Calculated properties

HfSn2SiO8 in Pmm2, no. 25
functional: DFT-HSE06
density: 7.149 g/cm³
mean distance to the nearest neighbour: 1.914 Å
lattice constant a: 6.528 Å
lattice constant b: 6.621 Å
lattice constant c: 6.148 Å

Tl2BaCd2Se4 in C2/m, no. 12
functional: DFT-PBEsol
density: 6.599 g/cm³
mean distance to the nearest neighbour: 2.826 Å
lattice constant a: 16.86 Å
lattice constant b: 4.323 Å
lattice constant c: 7.986 Å
β of the conventional cell: 110.1 °

Al4NBi3 in Amm2, at 4 GPa
functional: DFT-PBEsol
density: 7.605 g/cm³
mean distance to the nearest neighbour: 2.424 Å
mean distance from the Bi site to its 4 nearest neighbours: 3.031 Å

Cr6AlSi in P4/mmm, no. 123
functional: DFT-r2SCAN
remark: doubtful
density: 5.982 g/cm³
mean distance to the nearest neighbour: 2.539 Å
lattice constant a: 4.128 Å
lattice constant c: 5.978 Å
mean distance from the Cr site to its 12 nearest neighbours: 2.672 Å

C18Cl12 in C2/c, no. 15
functional: r²SCAN+D3(BJ)
density: 1.919 g/cm³
mean distance to the nearest neighbour: 1.522 Å
lattice constant a: 26.86 Å
lattice constant b: 7.931 Å
lattice constant c: 10.44 Å
β of the conventional cell: 93.12 °

Ni5B2 in Cmmm, no. 65
functional: DFT-PBEsol
density: 8.323 g/cm³
mean distance to the nearest neighbour: 2.045 Å
lattice constant a: 3.073 Å
lattice constant b: 15.15 Å
lattice constant c: 2.701 Å
mean distance from the Ni site to its first shell of neighbours: 2.207 Å

Pt4FeZn3 in I4/mmm, no. 139
functional: DFT-r2SCAN
density: 15.12 g/cm³
mean distance to the nearest neighbour: 2.660 Å
lattice constant a: 4.019 Å
lattice constant c: 14.05 Å
mean distance from the Fe site to its 12 nearest neighbours: 2.717 Å

Tl2TaSBr5 in I4mm
functional: DFT-HSE06
density: 5.851 g/cm³
mean distance to the nearest neighbour: 2.740 Å
lattice constant a: 7.306 Å
lattice constant c: 10.86 Å
mean distance from the Tl site to its 12 nearest neighbours: 3.720 Å

Sb2Ga3As5 in Imm2
functional: DFT-HSE06
density: 4.921 g/cm³
mean distance to the nearest neighbour: 2.486 Å
lattice constant a: 3.953 Å
lattice constant b: 25.38 Å
lattice constant c: 5.565 Å
mean distance from the Sb site to its 4 nearest neighbours: 2.979 Å

CdHg3MgSe5 in C2221, no. 20
functional: DFT-HSE06
density: 6.547 g/cm³
mean distance to the nearest neighbour: 2.626 Å
lattice constant a: 6.133 Å
lattice constant b: 30.57 Å
lattice constant c: 6.134 Å

LiMgPtBi in F-43m, no. 216
functional: DFT-r2SCAN
density: 9.846 g/cm³
mean distance to the nearest neighbour: 2.878 Å
lattice constant a: 6.647 Å
mean distance from the Bi site to its 8 nearest neighbours: 2.878 Å

MgAu5Hg2 in I4/mmm, no. 139
functional: DFT-PBEsol
density: 16.34 g/cm³
mean distance to the nearest neighbour: 2.875 Å
lattice constant a: 4.170 Å
mean distance from the Hg site to its 12 nearest neighbours: 2.995 Å

Cu2GeAs2 in I-42d
functional: DFT-r2SCAN
density: 6.243 g/cm³
mean distance to the nearest neighbour: 2.400 Å
lattice constant a: 6.700 Å
lattice constant c: 8.284 Å
mean distance from the As site to its 5 nearest neighbours: 2.415 Å

alpha-B2O3, started as P31
functional: DFT-r2SCAN
density: 2.537 g/cm³
mean distance to the nearest neighbour: 1.368 Å
lattice constant a: 4.347 Å
lattice constant c: 8.356 Å
shortest distance from B to another atom: 1.366 Å
experimental value: density 2.56 g/cm³ (B2O3-I (hexagonal)), a = 4.336, c = 8.34 Å

TaAlGe in Cmcm, no. 63
functional: DFT-r2SCAN
density: 9.608 g/cm³
mean distance to the nearest neighbour: 2.650 Å
lattice constant a: 3.749 Å
lattice constant b: 13.99 Å
lattice constant c: 3.699 Å
mean distance from the Ta site to its 12 nearest neighbours: 2.882 Å

Mn5Ni6Al in Immm, no. 71
functional: DFT-PBEsol
density: 7.702 g/cm³
mean distance to the nearest neighbour: 2.475 Å
lattice constant a: 4.098 Å
lattice constant b: 5.587 Å
lattice constant c: 12.31 Å
mean distance from the Mn site to its 12 nearest neighbours: 2.601 Å

Y4AsSb2Se in Imma, no. 74, Imma order with 62% unlike pairs
functional: DFT-r2SCAN
density: 5.759 g/cm³
mean distance to the nearest neighbour: 2.991 Å
lattice constant a: 8.508 Å
lattice constant b: 12.01 Å
lattice constant c: 8.497 Å

Sn2CuO3 in Pmmn
functional: r²SCAN+D3(BJ)
density: 6.837 g/cm³
mean distance to the nearest neighbour: 2.077 Å
lattice constant a: 3.365 Å
lattice constant b: 10.82 Å
lattice constant c: 4.654 Å
mean distance from the Cu site to its 3 nearest neighbours: 2.082 Å

LiScSe2 in P3m1, no. 156
functional: DFT-PBEsol
density: 3.982 g/cm³
mean distance to the nearest neighbour: 2.549 Å
lattice constant a: 3.855 Å
lattice constant c: 6.800 Å
mean distance from the Li site to its 4 nearest neighbours: 2.542 Å

Hf3SnC2 in P63/mmc
functional: DFT-r2SCAN
density: 11.99 g/cm³
mean distance to the nearest neighbour: 2.395 Å
lattice constant a: 3.319 Å
lattice constant c: 19.69 Å
mean distance from the Sn site to its 12 nearest neighbours: 3.196 Å
experimental value: density 12.3 g/cm³ (theoretical density from lattice parameters), a = 3.316, c = 19.611 Å (polycrystal)

MgPbSn2Te4 in Imma, no. 74, Imma order with 46% unlike pairs
functional: DFT-r2SCAN
density: 6.419 g/cm³
mean distance to the nearest neighbour: 3.114 Å
lattice constant a: 8.947 Å
lattice constant b: 8.959 Å
lattice constant c: 12.64 Å

BaGe in P-1, no. 2
functional: DFT-r2SCAN
density: 5.585 g/cm³
mean distance to the nearest neighbour: 2.992 Å
lattice constant a: 6.109 Å
lattice constant b: 6.776 Å
lattice constant c: 6.787 Å
mean distance from the Ge site to its 2 nearest neighbours: 2.639 Å

Ir3GaB in R-3m, no. 166
functional: DFT-r2SCAN
density: 15.91 g/cm³
mean distance to the nearest neighbour: 2.235 Å
lattice constant a: 5.487 Å
lattice constant c: 15.79 Å
mean distance from the Ga site to its 10 nearest neighbours: 2.796 Å

Cs4TiVF10 in C2/m
functional: DFT-PBEsol
density: 4.201 g/cm³
mean distance to the nearest neighbour: 2.184 Å
lattice constant a: 7.811 Å
lattice constant b: 12.09 Å
lattice constant c: 7.808 Å
β of the conventional cell: 118.4 °